Simulation summary

Formula	Symmetry	Method	Volume [Å^3/atom]	measured
PtS	#131	r2SCAN+rVV10	18.5	volume 18.36 Å³/atom (diffraction)
CaMg3CdO5	#44	MACE-MPA-0 (machine-learned potential)	11.5	-
NaLaHfZrO6	#82	PBE	13.6	-
hcp Co	-	SevenNet-l3i5 (machine-learned potential)	10.8	volume 11.08 Å³/atom (diffraction)
Sr2HfZrO6	P4/mmm	PBE+D3(BJ)	14.2	-
In4AlGa3O12	R3	PBE	11.2	-
CdZnO2	#26	PBE	14.6	-
Pd4Ni2SnGe2	Pm	optB88-vdW	15.3	-
Hg8SSeTe6	#25	PBE	34.8	-
InPb	#166	PBE	30.0	-
Ru2CoCuAl2	#65	PBE	12.9	-
CdHgSe2	#156	Stillinger-Weber (force field)	27.9	-
Ca6N2BiSb	#225	optB88-vdW	23.3	-
Ta2NbC3	#155	PBEsol	11.3	-
LaEuP2O8	#119	PBEsol	13.1	-
BiSb3Se3Te3	#8	PBE+D3	31.1	-